According to GLLB-SC, cubic perovskite SnMgO3 has a theoretical smallest direct gap of 4.795 eV.
At the HSE06@PBE level, ZnMg3O4 [#221] (+2.4% strain along the [111] axis, no transverse cell relaxation) shows a theoretical smallest direct gap of 4.876 eV.
According to HSEsol, GeSc4Te7 [P-3m1] (+0.8% biaxial strain in the (0001) plane) has a theoretical smallest direct gap of 1.751 eV.
At the revPBE+SOC level, Pb3SeTe2 [P-3m1] shows a theoretical smallest direct gap of 0.171 eV.
According to PBE0@PBE, a 2D sheet of WSeTe (both in-plane lattice constants changed by -1%) has a theoretical smallest direct gap of 2.916 eV.
At the SCAN level, a 2D sheet of GaTlSSe shows a theoretical smallest direct gap of 1.653 eV.
At the PBEsol level, SiO2 [C2/c] (+0.8% biaxial strain in the (010) plane) shows a theoretical smallest direct gap of 5.395 eV. Experimentally, unstrained SiO2 (P42/mnm) has an optical gap of 8.75 eV (single crystal, 290 K, optical absorption threshold).
According to TPSS, CdZn3Se4 [P-43m] has a theoretical smallest direct gap of 1.283 eV. In the lab, CdZn3Se4 (alloy, F-43m) shows a band gap of 2.46 eV (film, 15 K, photoluminescence).